Q: What does HSE06 hybrid DFT give for a (100)-oriented film of AgPdCaSi2 (about 10 Å thick, with Cu for the outermost Ag)?
A: The E_vac − EF is 4.1 eV.

Task: estimate the r2SCAN meta-GGA result for the (100) surface of YPd2Si2 (space group I4/mmm) (6.1 Å film).
Answer: ⟨dNN⟩ 2.524 Å, extent of the slab's atomic coordinates along the surface normal 4.422 Å and separation of the closest pair of atoms 2.369 Å

Task: estimate the r2SCAN meta-GGA result for Hg2Zn2BeTe5 (space group No. 6).
Answer: effective mass of electrons 0.08 m₀

Task: estimate the EAM (force field) result for PtCoNi6 (space group No. 187).
Answer: bulk modulus K 188 GPa

Experiment gives PbO (P4/nmm) a smallest direct gap of 2.84 eV (300 K, optical absorption).
Task: estimate the HSE06 hybrid DFT result for PbO (space group P63mc).
Answer: theoretical direct gap Eg,dir 2.825 eV and harmonic mean of the directional hole effective masses 1.158 m₀

Task: estimate the GGA-PBEsol result for Ga2Sn2Bi (space group I4/mmm) (remark: without LO-TO splitting).
Answer: highest-frequency Γ mode without LO–TO splitting 163 cm-1

When PdHfSb (Pnma) is measured, a = 6.754 Å (powder X-ray diffraction, on the paper's own axes).
Task: estimate the r2SCAN meta-GGA result for PdHfSb (space group No. 62).
Answer: cell length a 6.636 Å, b 4.397 Å, lattice constant c 7.950 Å, mass per unit volume 11.64 g/cc, ⟨dNN⟩ 2.741 Å and separation of the closest pair of atoms 2.650 Å

Task: estimate the PET-OMAD-S (machine-learned potential) result for Cu4Si2TeSe5 (space group No. 1).
Answer: average volume per atom 21 A^3/atom

Task: estimate the r2SCAN+D3(BJ)-ATM result for the (100) surface of Sr2GeAsSb (space group P-1) (13.5 Å film).
Answer: ionization potential (IP) 3.6 eV

Q: What does r2SCAN meta-GGA give for an iodine-on-sulfur substitution (I_S) (next to 2 Cu and 2 Pt) in CuPt2S4 (space group No. 2) (1 in 24)?
A: The ΔE_sub is 1.1 eV.

Q: What does HSE06 hybrid DFT give for a phosphorus-on-magnesium substitution (P_Mg) (site 1 of 2) in β-MoMgO4 (25% P) (remark: doubtful: two programs disagree under PBEsol)?
A: The maximum local spin moment is 0.454 Bohr magnetons.

Q: What does GGA-PBEsol give for the (100) surface of GeSi5 (space group Pmn21) (7.7 Å film, hydrogen-capped)?
A: The surface formation energy with respect to the bulk and H2 molecules is 0.204 J m-2.